Simulation summary

At the DFT-PBE level, ilmenite sodium metaniobate shows a volume of 13.3 Å³/atom. When it is measured, the volume is 12.83 Å³/atom (diffraction).
According to DFT-PBE, a (101̄0) slab of hexagonal rhodium monoboride (11.6 Å thick film) (remark: doubtful: it includes the strain energy of another functional's geometry) has a surface energy of 2.35 J/m2.